Computed values

Calculations on CoRhSi4 (P4/mmm) with LDA (remark: doubtful: the cell and its end members may not have kept one structure) yield an energy of mixing from CoSi2 and RhSi2 in the Fm-3m structure of -2.247 meV/atom.
Calculations on CuN₂S₂Sc₃ (#115) (on the lattice of CuIn3N2S2) with r2SCAN (remark: doubtful) yield a lowest optical phonon at the zone centre (negative if imaginary) of 65.55 cm⁻¹.
Calculations on CdP₃SbSi₂Zn (#1) (at 6 GPa) with MACE-MPA-0 (machine-learned potential) (remark: without LO-TO splitting) yield a highest zone-center phonon of 472 cm-1.
Calculations on Ni₂V₃ (#139) (+2% uniaxial strain along [001], other dimensions held) with PBEsol yield a lowest optical phonon at the zone centre (negative if imaginary) of 113.4 cm⁻¹.
Calculations on scheelite-type CaMoO₄ (-1% uniaxial strain along [001]) with r2SCAN yield a volume of 12.9 Å³/atom. Experimentally, unstrained CaMoO4 (I41/a) has a volume of 12.99 Å³/atom (298 K, diffraction).
With PBEsol, we obtain for BiLaO₆Ru (#149) (remark: without LO-TO splitting) a highest zone-center phonon of 664 cm-1.
Calculations on Bi₃S₃SbTe₃ (#6) with r2SCAN+D3(BJ) yield an electron effective mass of 0.20 m_e.
With SCAN, we obtain for AuCu₃Pt₂ (#123) a theoretical band gap of 0.00 eV.
Calculations on AsBGaN (#187) (at 1.5 GPa) with HSE06+D3 (remark: doubtful: two programs disagree under rev-vdW-DF2) yield a theoretical band gap of 0.27 eV.
With PBEsol, we obtain for IrKTe₂ (#194) an electron effective mass of 0.24 m_e.
With r2SCAN, we obtain for MgPd₃Pt₂ (#164) (on the lattice of MgPd3Ag2) (remark: without LO-TO splitting) a highest zone-center phonon of 243 cm-1.
Calculations on Ge₃Si₁₁ (#160) (+2.4% uniaxial strain along [1-100], other dimensions held) with HSE06 (remark: without LO-TO splitting) yield a highest zone-center phonon of 504 cm-1.
Calculations on CGa₄O₄ (#82) (+0.5% uniaxial strain along [110]) with GFN1-xTB (tight binding) yield an energy relative to the unstrained cell of 0.119 meV/atom and a uniaxial stress, positive in tension of 0.532 GPa.
With v2-sregTM, we obtain for Mo₂TaW (#123) (on the lattice of WMo2Cr) a theoretical band gap of 0.00 eV.
With r2SCAN+D3(BJ), we obtain for S₇Se₃Sn₃V₂ (#156) (remark: without LO-TO splitting) a highest zone-center phonon of 379 cm-1.
With BEEF-vdW, we obtain for NiPt₂Y₂ (#71) (remark: doubtful: the average over energy may be far from the value at the Fermi level itself, and can even change the other way) a density of states within about 0.2 eV of the Fermi level of 0.897 states/eV per atom.